Simulation summary

[HSE06@PBE] MgZnO2 (P3m1), -2.25% biaxial strain in the (0001) plane: calculated E_g = 3.6 eV; vs measured: MgZnO2 (alloy, P63mc): band gap = 4.5 eV (film)
[HSE03] CaH4MgO4, sheet, on the lattice of CaH4CdO4: calculated E_g = 4.6 eV
[LDA] tetragonal MoTiN2 (P4/mmm, tetragonal): calculated E_g = 0.0 eV
[r²SCAN] monoclinic CoNi3Ge2Si2 (Pm, monoclinic), +2.4% equibiaxial strain in (001): calculated E_g = 0.0 eV